Computed values

Task: estimate the GGA-PBEsol result for ordered HgSe$_{0.25}$Te$_{0.75}$ [#38].
Answer: formation energy from the elements -0.15 eV atom⁻¹

Task: estimate the TASK result for Sr$_2$LaSbO$_6$ [#12].
Answer: theoretical band-gap energy 5.14 eV

Task: estimate the r²SCAN result for Ca$_5$B$_3$O$_9$F [#8] (uniaxial strain ε = +1.5% along [010]).
Answer: lattice parameter a 8.084 Å, b 16.28 Å, c-axis lattice parameter 3.522 Å, ρ 2.886 g/cc, ⟨d$_{NN}$⟩ 1.688 Å and shortest center-to-vertex distance in the F coordination polyhedron 2.356 Å
When Ca5B3O9F (Cm) is measured, a = 8.129, b = 16.051, c = 3.539 Å (diffraction structure determination, on the paper's own axes).

Task: estimate the rVV10 result for CaFe$_2$I$_6$ [#12].
Answer: formation energy from the elements -0.91 eV atom⁻¹

Task: estimate the r²SCAN result for Be3ZnSeTe3 [Pm] (+2% biaxial strain in the (100) plane).
Answer: lowest Γ-point phonon frequency excluding acoustic modes (imaginary reported as negative) 58.81 cm-1

Task: estimate the HSE result for ScIn$_5$N$_6$ [#115].
Answer: theoretical band-gap energy 1.03 eV

Q: What does GGA-PBEsol give for La$_2$LiCuZn$_4$ [#38]?
A: The Debye temperature derived from elastic moduli is 235.5 K.

Task: estimate the r²SCAN result for chalcopyrite cadmium tin arsenide [#122] ((100)-plane biaxial strain: -1%).
Answer: average volume per atom 28.1 Å3/atom